{"compound": "tungsten chromium oxide WCrO6", "system": "2D slab", "method": "DFT-PBE", "remark": "doubtful", "valence band maximum below the vacuum level [eV]": 8.89}
{"compound": "Mg4CdO5", "space_group": "I4/m", "method": "PBE+D3(BJ)", "calculated lowest direct bandgap [eV]": 2.977}
{"compound": "Lu4O3Se3", "space_group": "Cm", "method": "r2SCAN+D3(BJ)", "remark": "doubtful: it includes the strain energy of another functional's geometry", "ΔHf [eV/atom]": -3.04}
{"compound": "cubic fluorite ceria", "system": "16 GPa", "experimental value": "CeO2 (Fm-3m) at ambient pressure: volume 13.19 Å³/atom (295 K, diffraction)", "method": "PET-OMat-S (machine-learned potential)", "cell volume per atom [Å³ per atom]": 12.6}
{"compound": "alpha-zirconium monosilicide", "method": "DFT-PBEsol", "average DOS within approximately ±0.2 eV of the Fermi level [states/eV per atom]": 0.257, "GH [GPa]": 99.66, "VRH-averaged elastic modulus E [GPa]": 245.4, "Poisson's ratio (Voigt–Reuss–Hill average)": 0.231, "longitudinal sound velocity vl (polycrystalline) [km s⁻¹]": 7.056, "speed of sound (shear waves, polycrystal) [km s⁻¹]": 4.173}
{"compound": "Cs2IBr", "space_group": "Fm-3m", "system": "biaxial ε∥ = +0.8%, (001) plane", "method": "DFT-PBEsol", "frequency of the lowest Γ-point optical mode (negative values denote imaginary frequencies) [1/cm]": 51.87, "one-third of the trace of the high-frequency dielectric tensor": 3.290}
{"compound": "w-boron nitride", "system": "under uniaxial strain of -3% in the [0001] direction", "method": "MACE-MPA-0+D3(BJ) (machine-learned potential)", "E_strained − E_unstrained [meV atom⁻¹]": 17.84, "uniaxial stress σ (positive in tension) [GPa]": -33.62}
{"compound": "GaTe (gallium telluride)", "space_group": "P6_3mc", "experimental value": "GaTe (C2/m): formation enthalpy -78 kJ/mol (298 K, calorimetry)", "method": "PBEsol+D3(BJ)", "remark": "doubtful: it includes the strain energy of another functional's geometry", "ΔHf [eV/atom]": -0.24}